[SevenNet-0 (machine-learned potential)] FePtPd3Ir3 (Pmm2) (remark: without LO-TO splitting): highest-frequency Γ mode without LO–TO splitting = 192 1/cm
[BEEF-vdW] Ni3Cu7 (Cm, No. 8): DOS within ~0.2 eV of EF = 0.568 states/eV per atom
[PBEsol] YLuAl2O6 (P-3m1, No. 164): directionally averaged hole effective mass (harmonic mean) = 1.219 m_e
[HSE06] Ag8In3Au (R3m): cell volume per atom = 20.1 Å³/atom
[r2SCAN] K2TiBr4I2 (C2/m), at 3 GPa: optical absorption threshold at 10 per micron = 1.592 eV, 589 nm reflectivity = 21.65 %, refractive index at a wavelength of 589 nm = 2.182, Im(ñ) at 589 nm = 1.008, refractive index at a wavelength of 193 nm = 1.921, Im(ñ) at 193 nm = 0.331
[rev-vdW-DF2] Ga4AlInN6 (Cmmm, No. 65), uniaxial strain ε = +1.6% along [001]: ΔE vs. the undeformed cell = 1.748 meV per atom, σ (uniaxial, tension positive) = 3.253 GPa
[SevenNet-0 (machine-learned potential)] TiAlO3 (Pnma, No. 62), uniaxial strain ε = +1.5% along [010]: cell volume per atom = 9.3 Å³/atom
[rev-vdW-DF2] Na2AsGeH (P21/m, No. 11): calculated band-gap energy = 0.48 eV
[MACE-MPA-0 (machine-learned potential)] Zn2InSb2 (P-3m1, No. 164): G_VRH = 8.61 GPa, modulus of elasticity (Hill average) = 24.11 GPa, elastic stiffness constant C11 = 58.96 GPa, elastic stiffness constant C12 = 29.27 GPa, elastic stiffness constant C13 = 30.21 GPa, elastic stiffness constant C33 = 66.03 GPa
[PBEsol] HfWO5 (C2/m, No. 12), ordered Cm structure with 71% unlike-atom pairs: ΔEf = -2.74 eV/atom
[PBEsol] PdAuAg2 (P-3m1, No. 164): cell volume per atom = 19.4 Å³/atom
[HSE12s] IrN2 (P21/c), +1% uniaxial strain along [010], other dimensions held: calculated band-gap energy = 1.05 eV
[HSE06+D3(BJ)] stannous oxide (Pmn21, No. 31), applied [001]–[010] shear of +1.8% (remark: doubtful: the differences between the cells may be largely numerical noise or rounding): CBM effective mass = 0.34 m_e
[PET-OMAD-S (machine-learned potential)] GeSi2O6 (C222, No. 21), ε_biax = +0.8% in the (001) plane: cell volume per atom = 14.8 Å³/atom
[PET-OMat-S (machine-learned potential)] YCd4 (Pmma, No. 51): bulk modulus B = 51 GPa
[PBEsol] beta-tin silicon (remark: doubtful): Im(ñ) at 589 nm = 5.716
[HSE12s] ScCuAlSn (Pmmm, No. 47): calculated band-gap energy = 0.00 eV
[TASK] SiC2N4 (Pn-3m): median energy of optical transitions = 7.639 eV
[SevenNet-0 (machine-learned potential)] Ca2MgNi4Ga3 (P-4m2): elastic stiffness constant C44 = 20.75 GPa, polycrystalline Poisson's ratio ν (Hill average) = 0.402, polycrystalline longitudinal sound velocity = 4.282 km s⁻¹, transverse elastic wave velocity in the polycrystal = 1.733 km s⁻¹, Debye temperature from elastic constants = 226.4 K
[HSE06] Li2Ti7Nb6O30 (P3), -4.5% uniaxial strain along [1-100], other dimensions held: calculated direct gap Eg,dir = 4.042 eV, ΔE vs. the undeformed cell = 15.43 meV per atom, σ (uniaxial, tension positive) = -9.516 GPa
[BLYP+D3(BJ)] LuInS3 (Cmc21, No. 36): directionally averaged hole effective mass (harmonic mean) = 0.572 m_e
[CHGNet 0.3.0 (machine-learned potential)] double perovskite strontium copper tungstate, ε_biax = -1.5% in the (100) plane: cell volume per atom = 12.8 Å³/atom [measured: unstrained Sr2CuWO6 (I4/m): volume 12.32 Å³/atom (diffraction)]
[GLLB-SC] Pb3STe2 (Immm), +3% biaxial strain in the (010) plane, other dimensions held: directionally averaged hole effective mass (harmonic mean) = 0.174 m_e
[PET-OMat-S (machine-learned potential)] AgCuHgGeTe4 (C2, No. 5), ordered variant in I-4: cell volume per atom = 31.3 Å³/atom